Computed values

compound; space group; method; volume per atom [Å^3/atom]; measured
trigonal Ca3Ga2Ge4O14; P321; r2SCAN; 12.2; -
monoclinic NiAu30ZnTl16As4P28; Pm; r2SCAN; 21.6; -
MgMnO3 ilmenite; -; HSE06; 9.6; -
trigonal NaZr2N3; P-3m1; r2SCAN; 12.9; -
rhombohedral Mg2Mn3O8; R-3m; r2SCAN; 10.8; -
Zr6Ni7Ga16; Fm-3m; r2SCAN; 15.3; -
monoclinic SbO(PO4); C2/c; r2SCAN; 12.5; volume = 12.35 Å³/atom (diffraction)
rhombohedral CdZr3Se3S4; R-3; r2SCAN+rVV10; 25.1; -
Al3TaO7; P-1; r2SCAN; 9.6; -
trigonal Ga2S3; P-3c1; r2SCAN+rVV10; 27.0; Ga2S3 (Cc): volume = 21.34 Å³/atom (294 K, diffraction)
hexagonal Zr3V2Si3C; P63/mcm; PBEsol; 14.6; -
triclinic Ba12MoSn4P11; P1; r2SCAN+rVV10; 31.5; -
orthorhombic Ta2Ru8Al7Si; Amm2; r2SCAN; 13.9; -
orthorhombic Hf2NiPt5; Amm2; r2SCAN; 15.6; -
ZrSn2; P6222; HSE06; 22.5; -
monoclinic Li2CaPN3; C2/c; r2SCAN; 10.8; -
monoclinic Sc18Zr6TaAl15C32; Cm; r2SCAN; 12.4; -
cubic TcN; Pm-3m; r2SCAN; 10.8; -
rhombohedral Fe3CoSi4; R3; r2SCAN; 10.8; -
triclinic RbGa4O(OH)3F8; P1; r2SCAN; 13.1; -
Dy2CF2; R-3m; r2SCAN+rVV10; 15.5; -
AuInGa2As2Te2; P-4m2; r2SCAN; 27.8; -
tetragonal RhAl2; I4/mmm; r2SCAN; 14.0; -
trigonal Ca4Ta2O9; P-3c1; r2SCAN; 13.4; -
Zr6HgAl6C9Sb2; R-3m; r2SCAN+rVV10; 14.7; -
tetragonal CsTi4Ta6In4; P4/mmm; PBEsol; 23.2; -
monoclinic LaTa2O6; C2/m; r2SCAN+rVV10; 14.1; -
orthorhombic Mn5Rh4Au4Sn; Pmmn; r2SCAN; 15.6; -
cubic Ti2Rh6B; Fm-3m; r2SCAN; 13.4; -
trigonal Sc6Hf2N7; P-3m1; PBEsol; 11.9; -
rhombohedral LaY2O3(OH)Se; R-3m; optB86b-vdW; 15.7; -
monoclinic Ba2Sc2(B2O5)(BO3)2; C2/c; r2SCAN; 12.2; volume = 12.30 Å³/atom (diffraction)